First-principles data

With r²SCAN, we obtain for Hf₂W₂SiH₅ in P4/nmm a magnetization M of 0.00 μB/atom.
With HSE, we obtain for Rb₂LiAs in Cmcm a theoretical band gap of 1.29 eV.
With r²SCAN+U, we obtain for beta-CsCoO₂ a maximal altermagnetic spin-splitting energy of 0.15 eV, a mean altermagnetic band splitting of 0.014 eV and an altermagnetic (AM) stabilisation energy ΔE = min(E_non-AM) − min(E_AM) of 0.1 meV per magnetic atom.
With r²SCAN, we obtain for T12-elemental silicon a magnetization M of 0.00 μB/atom.
With r²SCAN+rVV10, we obtain for YAuTe₂ in P-42₁m a volume per atom of 28.3 Å3/atom.
Calculations on Ca₂TiF₆ in P-3m1 with r²SCAN yield an E_f of -3.89 eV atom⁻¹.
With GGA-PBE, we obtain for BaLaScO₄ in Aem2 an E_f of -3.23 eV atom⁻¹.
With r²SCAN, we obtain for monoclinic vanadium trioxide a highest magnetic moment on any atom of 1.37 μ_B, a spontaneous magnetization of 0.00 T, an absolute spin polarisation at the Fermi level of 0.0 % and an energy of the lowest non-ferromagnetic order relative to the ferromagnetic state of -22 meV per magnetic atom. Experiment gives it an ordered moment of 1.2 μB (monoclinic, for V, neutron diffraction).
Calculations on EuNi2P2 in I4/mmm with GGA-PBE yield a compression modulus of 114 GPa. When it is measured, the bulk modulus is 147.9 GPa (high-pressure powder XRD).
With r²SCAN, we obtain for FeIr₃ in Pm-3m an E_f of -0.08 eV atom⁻¹.
Calculations on manganese(IV) oxide (MnO₂) in C2/m with r²SCAN+U yield an E_f of -1.78 eV atom⁻¹. In the lab, MnO2 (pyrolusite, β, P42/mnm) shows a formation enthalpy of -520.03 kJ/mol.
With r²SCAN+rVV10, we obtain for NaNbSe₂ in P-6m2 a volume per atom of 20.3 Å3/atom. In experiments on NaNbSe2 (P63/mmc), the volume is 20.10 Å³/atom (diffraction).
Calculations on Cl₂·H₂O in P2/c with r²SCAN+D4 yield a volume per atom of 15.4 Å3/atom.
Calculations on EuMoN₃ in Pm-3m with GGA-PBE yield an E_f of -0.55 eV atom⁻¹.
Calculations on BeSiSe3 in I-42d with r²SCAN+rVV10 yield an E_f of -0.64 eV atom⁻¹.
Calculations on Sc2Pt3Zn in P4/mmm with r²SCAN yield a volume per atom of 16.5 Å3/atom.
Calculations on bismuth trioxide (Bi₂O₃) in C2/c with r²SCAN+rVV10 yield a volume per atom of 16.4 Å3/atom. Experiment gives Bi2O3 (P-421c) a volume of 16.88 Å³/atom (diffraction).
Calculations on Gd₆O₇NF in Cm with r²SCAN yield an E_f of -3.48 eV atom⁻¹.
Calculations on Fe3CrO6 in R32 with r²SCAN+U yield an energy relative to competing phases of 10 meV atom⁻¹.
Calculations on Tl2AgAlF6 in Fm-3m with PBE0 yield a magnetization M of 0.00 μB/atom.
Calculations on CaFeNiAs₂ in I-4m2 with r²SCAN yield a volume per atom of 17.4 Å3/atom.
With GGA-PBE, we obtain for EuO₂H in R-3m a crystallographic density D_x of 5.81 g/cm3, an energy relative to competing phases of 79 meV atom⁻¹, a cohesive energy E_c of 4.74 eV atom⁻¹ and a N(E_F) of 1.13 per eV per atom.
With HSE, we obtain for Na₂CuPS₄ in I-42m a theoretical band gap of 2.31 eV.
Calculations on LaPtI in P4/nmm with GGA-PBE yield an E_f of -1.25 eV atom⁻¹.